Simulation summary

As measured, unstrained TiO2 (P42/mnm) has a volume of 10.41 Å³/atom (diffraction).
Task: estimate the PET-OMAD-S (machine-learned potential) result for rutile (titanium(IV) oxide) ((100)-plane biaxial strain: -1.2%).
Answer: cell volume per atom 10.2 Å³ per atom

Task: estimate the rigid-ion Morse (force field) result for MgZn4O5 [R3m, rhombohedral].
Answer: cell volume per atom 11.7 Å³ per atom

Q: What does PET-OMAD-S (machine-learned potential) give for Sc2TaNbSe6 [R3, rhombohedral] (under an applied pressure of 2 GPa)?
A: The cell volume per atom is 20.9 Å³ per atom.

Q: What does PET-OMat-S (machine-learned potential) give for Ga2TeS [P4/mmm, tetragonal] (under an applied pressure of 2 GPa)?
A: The cell volume per atom is 21.8 Å³ per atom.

Task: estimate the r2SCAN result for Nb5MoC3B3 [P3m1, trigonal].
Answer: cell volume per atom 11.6 Å³ per atom

In the lab, MnZn (Pm-3m) shows a volume of 14.47 Å³/atom (diffraction).
Task: estimate the r2SCAN result for MnZn [Pm-3m] (remark: not the ground state; doubtful).
Answer: cell volume per atom 14.4 Å³ per atom

Q: What does SevenNet-l3i5 (machine-learned potential) give for CsCl-type caesium bromide [Pm-3m, cubic]?
A: The cell volume per atom is 42.4 Å³ per atom.

Q: What does PBEsol give for InGaAlAs3 [Pmm2] (-0.75% uniaxial strain along [001])?
A: The cell volume per atom is 24.5 Å³ per atom.

In experiments on GeSe (Pnma) at ambient pressure, the volume is 22.57 Å³/atom (diffraction).
Q: What does LDA give for rock-salt GeSe [Fm-3m] (at 2 GPa)?
A: The cell volume per atom is 20.4 Å³ per atom.

Q: What does r2SCAN give for Al2WHfN4 [P3m1, trigonal]?
A: The cell volume per atom is 9.8 Å³ per atom.

Task: estimate the PBE result for HfSi4Ge5 [I-4m2, tetragonal].
Answer: cell volume per atom 23.3 Å³ per atom

Experiment gives unstrained MnSe (P63mc) a volume of 24.70 Å³/atom (diffraction).
Q: What does WC give for MnSe [I-4m2] (-3.6% biaxial strain in the (110) plane)?
A: The cell volume per atom is 22.5 Å³ per atom.